PBEsol run on TiSnS4 (I-4), +3% uniaxial strain along [001], other dimensions held finished: calculated energy gap = 0.74 eV
LAK run on Li2TaNbO6 (C2) (remark: doubtful) finished: reciprocal of the direction-averaged inverse hole effective mass = 1.461 mₑ
PBE run on MgZn5O6 (P3m1) finished: reciprocal of the direction-averaged inverse hole effective mass = 0.596 mₑ
GW (G₀W₀@PBE) run on cubic barium titanate (Pm-3m), biaxial ε∥ = +1.5%, (110) plane finished: calculated energy gap = 2.86 eV; vs experimental value: unstrained BaTiO3 (Pm-3m): band gap 3.41 eV (thermal gap from high-temperature equilibrium conductivity (above 600 C), conductivity minimum vs PO2)
MACE-MPA-0 (machine-learned potential) run on ordered SnSe0.5Te0.5 (R-3m) finished: cell volume per atom = 30.1 Å3/atom
PBEsol run on In3Al3Sb3PAs2 (Cm) finished: cell length a = 15.99 Å, b-axis length = 4.259 Å, unit-cell edge length c = 10.21 Å, mass per unit volume = 4.827 g cm⁻³, average nearest-neighbour interatomic distance = 2.565 Å, conventional unit cell angle β = 106.0 degrees
LDA run on HfGe2SiO8 (Cmm2) finished: cell volume per atom = 9.5 Å3/atom
PET-OMat-S (machine-learned potential) run on Ti2TaWCo8 (P3m1) finished: formation energy = -0.20 eV per atom
PET-OMat-S (machine-learned potential) run on argutite (germanium dioxide), biaxial ε∥ = +1.5%, (001) plane finished: cell volume per atom = 10.0 Å3/atom; vs experimental value: unstrained GeO2 (P42/mnm): volume 9.26 Å³/atom (diffraction)
LDA run on GaAlN2 (P3m1) finished: total-energy difference E − E_R3m = -11.28 meV/atom
r²SCAN+D4 run on bismuth disulfide (BiS2) (Pa-3) finished: formation energy = -0.09 eV per atom
MACE-MPA-0+D3(BJ) (machine-learned potential) run on Bi2Se3 (Pnma), -2.4% biaxial strain in the (010) plane, other dimensions held finished: strain-induced change in total energy = 9.225 meV/atom, half-trace of the in-plane stress tensor (compression negative) = -2.349 GPa
LDA run on Ba3BPO3 (P63/mmc), +2% biaxial strain parallel to (0001), zero out-of-plane strain finished: calculated energy gap = 1.23 eV
PBE run on calcium magnesium silicide (CaMgSi) (Pnma), uniaxially strained by +2.4% along [001] finished: distance from silicon to the furthest atom in its first coordination sphere = 3.208 Å, average transverse strain = -0.507 %
r2SCAN run on GeYSbTe4, two-dimensional crystal (remark: doubtful) finished: valence band maximum below the vacuum level = 3.62 eV
HSE06@PBE run on low quartz (silica) finished: calculated energy gap = 7.67 eV; vs experimental value: band gap 8.9 eV (α-quartz)
PBE run on marcasite-type ruthenium diphosphide finished: mass per unit volume = 6.139 g cm⁻³, average nearest-neighbour interatomic distance = 2.287 Å, cell length a = 5.140 Å, b-axis length = 5.920 Å, unit-cell edge length c = 2.899 Å, average distance from the P site to its 4 nearest neighbors = 2.344 Å; vs experimental value: density 6.26 g/cm³ (loellingite, 298 K), a = 5.117, b = 5.891, c = 2.871 Å (diffraction, on the paper's own axes)
r2SCAN run on WSe3 (Pm-3m) finished: DOS near EF (about ±0.2 eV) = 0.689 states/eV per atom, Fermi-surface average of vF = 5.735 10⁵ m/s
HSE06@PBE run on zinc chloride (ZnCl2), two-dimensional crystal, in-plane εxx = εyy = +2% finished: calculated Eg^dir = 5.844 eV
PBE run on PZT 50/50 (Pb2ZrTiO6) (Amm2) finished: wavenumber of the lowest-lying optical phonon at the Brillouin zone centre (negative if imaginary) = 45.17 cm^-1, ε∞ (isotropic average) = 6.143, orientationally averaged refractive index in the long-wavelength limit = 2.478; vs experimental value: PbZr0.5Ti0.5O3 (alloy, P4mm): refractive index 2.54 (film, ellipsometry at 633 nm); PbZr0.5Ti0.5O3 (perovskite, P4mm): electronic permittivity 5.64 (film, spectroscopic ellipsometry)
PBE run on hexagonal tungsten disilicide, biaxial ε∥ = -1.5%, (0001) plane finished: strain-induced change in total energy = 8.388 meV/atom, half-trace of the in-plane stress tensor (compression negative) = -6.581 GPa
PET-OMAD-S (machine-learned potential) run on hcp thallium, biaxial ε∥ = +1%, (0001) plane finished: wavenumber of the lowest-lying optical phonon at the Brillouin zone centre (negative if imaginary) = 27.22 cm^-1
WC run on lead tin fluoride (PbSnF4) (C2221), initial structure: C2221 (form 1) (remark: doubtful: it includes the strain energy of another functional's geometry) finished: formation energy = -2.24 eV per atom
PBEsol run on Ca3NCl3 (Pm-3m) finished: cell volume per atom = 21.5 Å3/atom
HSE06@PBE run on Mg2ZnO3 (P-3m1), uniaxially strained by +1% along [0001] finished: calculated energy gap = 4.60 eV
r2SCAN run on Sr2HfTiO6 (Amm2), biaxial ε∥ = -1.5%, (001) plane (remark: doubtful) finished: reciprocal of the direction-averaged inverse hole effective mass = 1.454 mₑ
r2SCAN run on Mn6RuPdN2 (P4/mmm) finished: total magnetic moment per atom = 1.98 Bohr magnetons per atom
GFN1-xTB (tight binding) run on SnGeSi4N8 (Pm), biaxial ε∥ = +2.4%, (001) plane finished: CBM effective mass = 1.61 mₑ
HSEsol run on Cs2PbSnBr6 (P4/m), at 4 gigapascals finished: calculated energy gap = 0.69 eV
PBE run on CoPt2NiSi4 (Pm), biaxial ε∥ = +1.5%, (001) plane finished: cell volume per atom = 13.9 Å3/atom
PBEsol run on SnHfS4 (Cmmm) finished: formation energy = -0.88 eV per atom
LDA run on lead selenite (PbSeO3), two-dimensional crystal, in-plane εxx = εyy = +1.5% finished: CBM depth below vacuum = 2.67 eV